First-principles data

## Y2O2Te (I4/mmm, tetragonal)
DFT-HSE06 results
theoretical lowest direct bandgap: 3.03 eV

## orthorhombic GeS2 (Fdd2, orthorhombic)
DFT-HSE06 results
theoretical lowest direct bandgap: 3.61 eV
theoretical E_gap with SO coupling: 3.52 eV
observed: GeS2 (phase not stated): band gap 3.4 eV

## Ga9Cu5Se16 (P-4m2, tetragonal)
DFT-HSE06 results
theoretical lowest direct bandgap: 1.15 eV
theoretical E_gap with SO coupling: 1.07 eV

## Zr3GeO8 (I-42m, tetragonal)
r²SCANh results
theoretical lowest direct bandgap: 5.72 eV
calculated density: 6.02 g/cm³
formation energy with respect to competing phases: 3 meV per atom

## Li2BaSiSe4 (I-42m)
DFT-HSE06 results
theoretical lowest direct bandgap: 2.85 eV
theoretical E_gap with SO coupling: 2.84 eV
observed: band gap 2.47 eV (tetragonal)

## ScSbO4 (Cmmm, orthorhombic)
DFT-HSE06 results
theoretical lowest direct bandgap: 3.47 eV
theoretical E_gap with SO coupling: 3.47 eV

## YInS3 (Pnma)
DFT-HSE06 results
theoretical lowest direct bandgap: 2.01 eV
theoretical E_gap with SO coupling: 1.95 eV

## HgBaSe2 (Pmc21, orthorhombic)
DFT-HSE06 results
theoretical lowest direct bandgap: 1.64 eV
theoretical E_gap with SO coupling: 1.50 eV
observed: band gap 1.56 eV (optical diffuse reflectance spectroscopy)

## KAlTe2 (I4/mcm)
DFT-HSE06 results
theoretical lowest direct bandgap: 2.57 eV
theoretical E_gap with SO coupling: 2.30 eV

## Cu3VSe2S2 (Cmm2)
DFT-HSE06 results
theoretical lowest direct bandgap: 2.16 eV
theoretical E_gap with SO coupling: 1.77 eV

## LiCs2PSe4 (Fddd, orthorhombic)
DFT-HSE06 results
theoretical lowest direct bandgap: 2.73 eV
theoretical E_gap with SO coupling: 2.73 eV

## Al2Si2O7 (C2/c)
DFT-HSE06 results
theoretical lowest direct bandgap: 7.20 eV

## MoIn2O6 (P321, trigonal)
DFT-HSE06 results
theoretical lowest direct bandgap: 3.39 eV
theoretical E_gap with SO coupling: 3.39 eV

## PmTiSbO6 (P312)
DFT-HSE06 results
remark: 4f levels left out
theoretical lowest direct bandgap: 4.88 eV

## Ca3Ga3NbSi2O14 (P321)
DFT-HSE06 results
theoretical lowest direct bandgap: 5.43 eV
theoretical E_gap with SO coupling: 5.33 eV

## CuAu-ordered Ga2AsP (P-4m2)
DFT-r2SCAN results
theoretical lowest direct bandgap: 1.57 eV
observed: GaP0.5As0.5 (alloy, F-43m): smallest direct gap 2.04 eV (polycrystal, 1e+17 carriers per cm³, 300 K, electroreflectance)

## AsSe2S (P1, triclinic)
DFT-r2SCAN results
theoretical lowest direct bandgap: 1.54 eV
theoretical E_gap with SO coupling: 1.37 eV

## Ag2MgSnSe4 (I-42m)
DFT-HSE06 results
theoretical lowest direct bandgap: 1.02 eV
theoretical E_gap with SO coupling: 0.94 eV

## Zn2SiSe4 (I-42m, tetragonal)
DFT-HSE06 results
theoretical lowest direct bandgap: 3.32 eV

## Cu2HgSiTe2Se2 (Fmm2)
DFT-HSE06 results
theoretical lowest direct bandgap: 0.86 eV
theoretical E_gap with SO coupling: 0.59 eV

## orthorhombic Ta3N5
DFT-HSE06 results
theoretical lowest direct bandgap: 2.48 eV
theoretical E_gap with SO coupling: 2.28 eV

## BiCd2O2(AsO4) (Cmc21)
DFT-HSE06 results
theoretical lowest direct bandgap: 3.35 eV

## GaMg2SbO6 (R3, rhombohedral)
DFT-HSE06 results
theoretical lowest direct bandgap: 5.25 eV

## CoF2 (P42/mnm, tetragonal)
r²SCAN+U results
theoretical lowest direct bandgap: 3.86 eV